First-principles data

Compound & Symmetry & System & Method & Remark & V/N [Å3/atom] & measured \\
\hline
trigonal MoHfS$_{2}$Te$_{2}$ & P3m1 & - & rev-vdW-DF2 & - & 23.3 & - \\
gallium antimonide-I & - & - & r2SCAN meta-GGA & - & 28.9 & - \\
RuIr2NiSi8 & Cm & - & DFT (PBE) & - & 15.0 & - \\
monoclinic HgZnCd$_{2}$Mg$_{2}$Te$_{6}$ & C2 & - & CHGNet 0.3.0 (machine-learned potential) & - & 34.5 & - \\
AlB2N2Sb & Cm & - & DFT-LDA & - & 15.2 & - \\
monoclinic Ni$_{6}$PdIrSi$_{8}$ & Pm & - & DFT (PBEsol) & - & 12.5 & - \\
Ge7Si & Pmm2 & +1.5% biaxial strain in the (100) plane & PET-MAD-S 1.6 (machine-learned potential) & - & 23.0 & - \\
tetragonal CoCuYBaO$_{5}$ & P4mm & uniaxial strain ∥ [100]: +1% & DFT (PBEsol) & - & 12.0 & - \\
rhombohedral Zn$_{17}$Y$_{2}$ & R$\bar{3}$m & - & DFT (PBE) & - & 16.1 & volume 16.07 Å³/atom (diffraction) \\
tetragonal lead zirconate & P4mm & +1.2% biaxial strain parallel to (100) & r2SCAN meta-GGA & - & 14.9 & unstrained PbZrO3 (Pbam): volume 14.25 Å³/atom (300 K, diffraction) \\
monoclinic VNbO$_{5}$ & Cm & -1.6% biaxial strain parallel to (001) & PET-OMat-S (machine-learned potential) & - & 13.7 & - \\
Si2GeO6 & C222 & +2.4% biaxial strain in the (100) plane & rigid-ion Morse (force field) & - & 15.2 & - \\
PdSiAs & F-43m & - & MACE-MPA-0 (machine-learned potential) & - & 17.9 & - \\
monoclinic Sn$_{6}$In$_{3}$PdAu$_{2}$ & Cm & - & DFT (PBE) & - & 26.7 & - \\
rhombohedral CdSiN$_{2}$ & R3m & - & DFT (PBEsol) & - & 12.1 & - \\
cubic Sn$_{3}$HfSe$_{8}$ & Pm$\bar{3}$m & - & r2SCAN meta-GGA & - & 25.6 & - \\
MnP-type palladium monosilicide & - & +1.5% biaxial strain parallel to (001) & PET-OMat-S (machine-learned potential) & - & 15.3 & unstrained PdSi (Pnma): volume 14.51 Å³/atom (diffraction) \\
ErV$_{2}$CoH$_{6}$ & Amm2 & - & DFT-LDA & not the ground state & 7.4 & - \\
tetragonal water & P4$_{2}$nm & uniaxial strain ∥ [001]: +3.6% & SevenNet-l3i5+D3(BJ) (machine-learned potential) & - & 6.2 & unstrained H2O (R-3): volume 8.32 Å³/atom (diffraction) \\
monoclinic In$_{8}$N$_{7}$Sb & Cm & - & SevenNet-l3i5 (machine-learned potential) & - & 18.1 & - \\
monoclinic In$_{2}$SbBr & Cm & - & r2SCAN+D3(BJ) & - & 33.9 & - \\
cubic ReScSr$_{2}$O$_{6}$ & Fm$\bar{3}$m & +1.5% biaxial strain parallel to (001) & SevenNet-l3i5 (machine-learned potential) & - & 13.6 & - \\
rhombohedral GaSc$_{2}$Y$_{2}$N$_{5}$ & R3m & -3% biaxial strain parallel to (0001) & SevenNet-l3i5 (machine-learned potential) & - & 12.0 & - \\
wurtzite zinc telluride & - & - & DFT-LDA & - & 27.1 & volume 27.59 Å³/atom (diffraction) \\